DFT results

Task: estimate the r²SCAN result for C4VMo7 in No. 156.
Answer: volume 12.3 Å³ per atom

Task: estimate the SevenNet-l3i5 (machine-learned potential) result for AgNi2AlO4 in No. 121 (biaxially strained by -1.2% in the (110) plane).
Answer: volume 12.5 Å³ per atom

Task: estimate the LDA result for Ga3Sn in No. 221.
Answer: volume 19.6 Å³ per atom

Q: What does r2SCAN+SOC give for Ru3Si in No. 123?
A: The density of states within about 0.2 eV of the Fermi level is 0.607 states/eV per atom.

Task: estimate the r²SCAN result for AlGa3P2Sb2 in C2 (-3% biaxial strain in the (100) plane).
Answer: lowest optical phonon at the zone centre (negative if imaginary) 74.46 cm⁻¹, mean electronic relative permittivity 11.19 and long-wavelength refractive index (mean over directions) 3.345

In the lab, BaSiF6 (R-3m) shows a formation enthalpy of -2894 kJ/mol, or -3.749 eV/atom (298 K).
Task: estimate the PBEsol result for BaSiF6 in Fm-3m.
Answer: formation energy -3.54 eV per atom

Q: What does r²SCAN give for MnPd2Pb in No. 225 (+2.4% (001) biaxial strain, out-of-plane dimension fixed)?
A: The density of states within about 0.2 eV of the Fermi level is 0.453 states/eV per atom, the mean Fermi velocity is 7.058 10⁵ m/s, the spin polarisation near the Fermi level is 0.30 %, the largest spin moment on one atom is 4.459 μB, the energy relative to the unstrained cell is 12.55 meV/atom and the mean in-plane stress, positive in tension is 4.579 GPa.

Task: estimate the LDA result for Pb2GeSn in No. 25.
Answer: elastic Debye temperature 171.1 K

Task: estimate the PBEsol result for MgNiCuSn in No. 216.
Answer: phonon-limited resistivity at 300 K 10.0 μΩ cm

Task: estimate the r²SCAN result for Mg2ZnCdS4 in I-4.
Answer: electron effective mass 0.24 electron masses

Q: What does r²SCAN give for TlSiP in No. 160?
A: The bulk modulus is 64 GPa.

Task: estimate the PBEsol result for Ta4GeSi in I422 (remark: without LO-TO splitting).
Answer: highest zone-center phonon 397 cm⁻¹

Task: estimate the PET-OMat-S (machine-learned potential) result for Zn2CdHgS3Se in No. 38 (biaxially strained by +2.25% in the (100) plane).
Answer: energy relative to the unstrained cell 7.714 meV/atom and mean in-plane stress, positive in tension 2.223 GPa

Q: What does HSE06 give for Pb3Sn3SeS5 in No. 8 (biaxially strained by -1.5% in the (100) plane)?
A: The lowest optical phonon at the zone centre (negative if imaginary) is 42.83 cm⁻¹.

Task: estimate the r²SCAN result for wurtzite CdSe in No. 186 (ε = +1.5% along [11-20], all other strain components zero).
Answer: mean distance to the nearest neighbour 2.667 Å, shortest distance from Se to its first shell of neighbours 2.667 Å and longest distance from Se to its first shell of neighbours 2.672 Å

Task: estimate the PBEsol result for Sc3In2YN6 in No. 38.
Answer: hole mass (harmonic mean over directions) 0.392 m_e, shear modulus (Hill average) 120.3 GPa, Young's modulus (Hill average) 297.5 GPa, Poisson's ratio (Hill average) 0.237 and longitudinal speed of sound in a polycrystal 7.566 km/s

Task: estimate the PBEsol result for Ca2Ni4B4ON in No. 65.
Answer: volume 10.3 Å³ per atom

Task: estimate the WC result for Sn3STe2 in No. 8.
Answer: volume 28.4 Å³ per atom

Experimentally, BiBr3 (C2/m) has a volume of 36.37 Å³/atom (diffraction).
Q: What does rev-vdW-DF2 give for BiBr3 in No. 12?
A: The volume is 36.5 Å³ per atom.

Q: What does HSEsol give for CaMg3Se4 in Cm (at 1 GPa)?
A: The computed smallest direct gap is 2.661 eV.

Task: estimate the r²SCAN result for TiSn2 in No. 139.
Answer: volume 21.0 Å³ per atom

Q: What does HSE06 give for HP3-SiS2 (uniaxial strain ∥ [100]: -0.5%)?
A: The computed band gap is 4.18 eV.

Task: estimate the r²SCAN result for SbAuNiSn in P3m1.
Answer: density 10.35 g/cm³, mean distance to the nearest neighbour 2.640 Å, lattice constant a 4.139 Å, lattice constant c 5.364 Å and mean distance from the Sb site to its 6 nearest neighbours 2.752 Å

Q: What does r²SCAN give for AuAlS2 in No. 166?
A: The highest zone-centre vibration of the computed cell is 468.7 cm⁻¹.

Task: estimate the PBEsol result for IrRhIn2 in No. 123.
Answer: resistivity times mean free path, ρλ (along c) 17.69 10⁻¹⁶ Ω m²

Task: estimate the LDA result for alpha-AuO2F6 (at 1 gigapascals).
Answer: largest spin moment on one atom 0.425 μB

Task: estimate the r2SCAN+SOC result for Zr4Sn2CN in No. 164.
Answer: formation energy -1.07 eV per atom

Task: estimate the LDA result for Au2GeSe3 in No. 44.
Answer: formation energy -0.01 eV per atom

Task: estimate the vdW-DF-cx result for TiNi5 in Cmmm (remark: doubtful: it includes the strain energy of another functional's geometry).
Answer: formation energy -0.32 eV per atom

Experiment gives Zn2TiO4 (cubic inverse spinel, Fd-3m) an optical gap of 3.44 eV (direct Tauc plot, phase assigned within multiphase powder, diffuse reflectance Tauc plot).
Q: What does HSE06 give for Zn2TiO4 in No. 164?
A: The computed smallest direct gap is 4.735 eV.

Task: estimate the LAK result for CdCuTeF in No. 129.
Answer: volume 19.2 Å³ per atom

Task: estimate the PBEsol result for Cd2Hg3Te5 in No. 119.
Answer: lowest optical phonon at the zone centre (negative if imaginary) 21.12 cm⁻¹